At the r²SCAN+rVV10 level, Al1 As1 Ga1 P1(10-10) surface [P3m1] (atoms: as cut) shows an ionisation energy by the slab's functional of 5.11 eV and an electron affinity by the slab's functional of 3.59 eV. At the a hybrid's calculation of manganese's light (HSE06 ΔSCF on r²SCAN+U's structure, scaled to measurement) level, Ba1 Cl4 Zn1 [Pnna] shows an energy of Mn²⁺'s emission of 2.24 eV. At the Quantum ESPRESSO (PBE, equivalent core) level, the H<sub>2</sub>N–Si–CH<sub>2</sub>–Si–Cl surface dimer shows a Si 2p shift of the right atom of 0.85 eV. At the PBE level, Ba2 Cu1 S1(01-12) surface [P-3m1] shows a surface energy of 0.4 J/m2. According to VASP (PBEsol), magnesium-doped Cu<sub>2</sub>O with a dopant concentration of 10^19.6 cm⁻³, annealed at 550 °C after growth at 600 °C, an anion share of 1 and a hydrogen partial pressure of 10^−0.5 bar (remark: hydrogen from H2 or its compound with the anion, whichever gives it the lower chemical potential) has a log10 of the holes per cm³ of 20.26 and an acceptor level of 0.145 eV. According to r²SCAN+rVV10, TlSe-type thallium indium disulfide has a density of 6.29 g/cm³, an energy above competing phases of 31 meV/atom and a cohesive energy of 3.47 eV/atom. At the DFT code (PBEsol) level, Si: the Si(001) surface with 2 As, 1 P and 1 H added, structure fc901d shows an energy from the start of -0.57 eV. At the r2SCAN level, As2 Ca1 Si1 [I-42d] shows an energy above competing phases of 73 meV/atom. According to PBE, CsCl-type YIr(211) surface has a surface energy of 1.5 J/m2. At the r²SCAN+rVV10 level, the neutral point defect Vac<sub>Se</sub> in Cu2 Li1 Se4 V1 [P-42m] (Se-rich regime) shows a defect formation energy of 3.3 eV. According to an estimate of the light of Eu²⁺ (r²SCAN+U ΔSCF and a learned potential's force constants for a structure that it relaxed and DFT didn't), cubic potassium fluorosilicate [Fm-3m] has an estimated Stokes shift of Eu²⁺ of 0.18 eV and an estimated width of Eu²⁺'s emission band at 300 K of 164 meV. According to r2SCAN, Ba1 O5 Zn4 [Cmmm] has a net moment of 0.0 μB/atom. According to HSE06 momentum matrix elements and transition energies, Ba paired with S in Al<sub>6</sub>Ga<sub>30</sub>N<sub>36</sub> has a radiative electron capture coefficient of 0.759 10⁻¹³ cm³/s. According to HSE06, Fe1 H7 La1 [R3m] has a theoretical band gap of 3.4 eV. At the DFT code (PBEsol) level, SiC: 4H-SiC with 1 B and 1 N added, and 1 C removed, structure e6f5fa shows an energy from the start of -1.13 eV. According to r2SCAN, Rh2Ga2Ge [P-3m1] has a volume of 16 Å³/atom. At the VASP (PBEsol) level, Be-doped GaSb (10^18.33 cm⁻³) grown at 500 °C with an anion share of 0.8 shows a log10 of the holes per cm³ of 18.82, a log10 of the compensating charge per cm³ of 12.34, a log10 of the solubility per cm³ of 20.32 and a supersaturation of -0.608 eV. At the r2SCAN level, B2 Rh3 Sm1 [P6/mmm] shows a density of 10.01 g/cm³, an energy above competing phases of 7 meV/atom and a states at Fermi level of 0.38 per eV per atom. At the r²SCAN+rVV10 level, Ca4 Cd1 O5 [I4/m] shows a volume of 13 Å³/atom. According to r2SCAN, CsNb2Se4 [Pmm2] has a volume of 28 Å³/atom. According to r2SCAN, Ac1 Ru1 Si3(100) surface [I4mm] has a work function of 3.8 eV. At the r2SCAN level, Os2 Pb1 Th2 [Cmmm] shows a volume of 24 Å³/atom. At the r2SCAN level, Be2 H6 Sr1 [I4/mmm] shows an energy of formation of -0.3 eV/atom. According to r2SCAN, BN: monolayer hexagonal BN with 3 C added and 1 N removed, structure c4e534 has an energy from the start of -0.24 eV. According to r²SCAN+D4, the (001) surface of HfNF [Pmmn] has a surface energy of 0.2 J/m2. At the r2SCAN level, the (0001) surface of SnTaSe2 [P-6m2] shows a surface energy of 0.3 J/m2. According to our DFT code (PBEsol), TiN: the TiN(001) surface with 1 Al and 2 H added, structure 8b78b9 has an energy from the start of -6.24 eV. According to r2SCAN, the (100) surface of AcRu4B4 [P42/n] has a surface energy of 2.1 J/m2. According to r2SCAN, Mo5Sn [P4/nmm] has a volume of 17 Å³/atom. At the VASP (PBEsol with hybrid band edges) level, Cd-doped GaSe (10^18 cm⁻³) grown at 900 °C with an anion share of 0.6 shows a log10 of the holes per cm³ of 15.74, an acceptor level of 0.177 eV, a log10 of the solubility per cm³ of 18.65 and a supersaturation of -0.271 eV. At the r2SCAN level, Nb1 Pt8 Ti1 [P4/m] shows an energy of formation of -0.6 eV/atom. At the r2SCAN level, ZrMnFeSi2 [I-4m2] shows an energy of formation of -0.6 eV/atom.